Computed values

Q: What does r²SCAN give for InNbO4 (No. 13)?
A: The a-axis lattice constant is 4.862 Å, the lattice constant b is 5.803 Å, the c lattice constant is 5.158 Å, the density is 6.202 g/cm³, the mean nearest-neighbor separation is 1.955 Å and the β angle of the conventional unit cell is 91.03 deg.
When it is measured, a = 4.843, b = 5.771, c = 5.149 Å (powder X-ray diffraction at ambient conditions, on the paper's own axes).

Task: estimate the r²SCAN result for Ta2O5 (Pmmn) (-2% uniaxial strain along [001]).
Answer: a-axis lattice constant 3.847 Å, lattice constant b 13.04 Å, c lattice constant 3.799 Å, density 7.704 g/cm³, mean nearest-neighbor separation 1.926 Å and shortest bond length from O to its first coordination sphere 1.901 Å
Experimentally, unstrained Ta2O5 (phase not stated) has a density of 8.2 g/cm³ (printed as specific gravity).

Task: estimate the r²SCAN result for TiPdAl (No. 194) (under biaxial strain of +1% in the (0001) plane).
Answer: a-axis lattice constant 4.498 Å, c lattice constant 5.257 Å, density 6.536 g/cm³, mean nearest-neighbor separation 2.607 Å, shortest bond length from Pd to its first coordination sphere 2.597 Å and longest Pd–X distance (X = first-shell neighbor) 2.911 Å

Q: What does rVV10 give for Cu2MoBr6 (R-3)?
A: The a-axis lattice constant is 6.629 Å, the c lattice constant is 18.53 Å, the density is 4.962 g/cm³ and the mean nearest-neighbor separation is 2.408 Å.